Simulation summary

Experiment gives GaP (F-43m) a bulk modulus of 88.2 GPa (300 K, from measured elastic constants).
Q: What does PBEsol give for GaP in R-3m, No. 166?
A: The bulk modulus is 78 GPa.

Q: What does r2SCAN give for SnSi2Ge3 in I-4m2?
A: The bulk modulus is 73 GPa.

In the lab, CaTe (Fm-3m) shows a bulk modulus of 42 GPa (powder).
Q: What does PBEsol give for CaTe in P63/mmc, No. 194?
A: The bulk modulus is 31 GPa.

Task: estimate the LDA result for LiInOTe in Pmm2, No. 25.
Answer: bulk modulus 40 GPa